DFT results

At the PET-MAD-S 1.6 (machine-learned potential) level, D022 Ga3Ta (+2.4% biaxial strain in the (001) plane) shows an E_strained − E_unstrained of 14.21 meV per atom and an average in-plane stress (tensile positive) of 5.881 GPa. According to PET-OMat-S (machine-learned potential), hexagonal Cu2SbSn (space group P-6m2) has an incompressibility of 74 GPa. When Pd3Ti (Pm-3m) is measured, a = 3.82 Å (diffraction). According to GGA-PBEsol, L12 Pd3Ti has a length of lattice vector a of 3.866 Å, a mass per unit volume of 10.55 g cm⁻³ and an average nearest-neighbor distance ⟨d_NN⟩ of 2.734 Å. Experimentally, unstrained CSi (3C zinc blende, F-43m) has a bulk modulus of 237 GPa (powder XRD in diamond anvil cell). At the GGA-PBEsol level, trigonal CSi (space group P3m1) (+0.75% biaxial strain in the (0001) plane) shows an incompressibility of 196 GPa. Experiment gives BN (F-43m) a bulk modulus of 382 GPa (zincblende, angle-dispersive XRD). At the PET-OMAD-S (machine-learned potential) level, cubic BN (space group F-43m) shows an incompressibility of 364 GPa. Experimentally, unstrained BrO3Rb (R3m) has a = 6.218, c = 8.099 Å. According to r²SCAN, rhombohedral BrO3Rb (space group R3m) (-0.5% biaxial strain in the (0001) plane) has a length of lattice vector a of 6.165 Å, a c of 8.104 Å, a mass per unit volume of 3.985 g cm⁻³, a min. Rb–1NN distance of 3.050 Å and a longest Rb bond length in the first coordination shell of 3.123 Å. According to GGA-PBE, tetragonal CdPbSe2 (space group P-4m2) has a direction-averaged hole mass m_h (harmonic mean) of 0.686 mₑ. At the LDA level, L12 TiIr3 (space group Pm-3m) shows an electronic density of states near the Fermi level (within about 0.2 eV) of 0.664 states/eV per atom, a Fermi-surface average of v_F of 5.046 10⁵ m/s, an arithmetic mean of the Voigt and Reuss shear moduli of 194.9 GPa, a Young's modulus (Voigt–Reuss–Hill average) of 492.2 GPa, an elastic constant C11 of 510.8 GPa and an elastic constant C12 of 263.4 GPa.